Calculations on Nb3GaN (space group Cmcm) (-0.8% biaxial strain in the (001) plane) with MACE-MPA-0 (machine-learned potential) yield a volume of 14.3 Å³/atom.
Calculations on Y2NiO4 (space group I4/mmm) with r2SCAN yield a volume of 11.9 Å³/atom.
Calculations on Sc3Sn (space group Pm-3m) with r2SCAN yield a volume of 22.9 Å³/atom.
In the lab, unstrained SiO2 (P43212) shows a volume of 13.22 Å³/atom (293 K, diffraction). Calculations on keatite (silicon(IV) oxide) (-1.5% uniaxial strain along [110]) with Vashishta (force field) yield a volume of 13.6 Å³/atom.
When unstrained C6H16CoN10O8 (P-1) is measured, the volume is 8.76 Å³/atom (193 K, diffraction). Calculations on C6H16CoN10O8 (space group P-1) (+1.2% biaxial strain in the (001) plane) with HSE06+D3 yield a volume of 8.7 Å³/atom.
With PBEsol, we obtain for YLuP (space group P4/nmm) a volume of 21.6 Å³/atom.
With HSE06, we obtain for Li2Al2SeS3 (space group Fmm2) (P1 order with 67% unlike pairs) a volume of 20.2 Å³/atom.
With r2SCAN, we obtain for Y3IrAl3SnGe (space group P-6) (-1.5% uniaxial strain along [11-20]) a volume of 20.6 Å³/atom.
Calculations on VFe3 (space group I4/mmm) with PBEsol (remark: doubtful) yield a volume of 11.4 Å³/atom.
With SevenNet-l3i5 (machine-learned potential), we obtain for LiAlTi2O6 (space group Pmm2) (remark: doubtful: it relaxed to a cell whose proportions differ from the given one's by over 8%) a volume of 14.0 Å³/atom.
With r2SCAN, we obtain for Sr2CuO2I (space group R-3m) a volume of 24.1 Å³/atom.
With GAM, we obtain for Ag2CdSiSSe3 (space group Cm) a volume of 27.0 Å³/atom.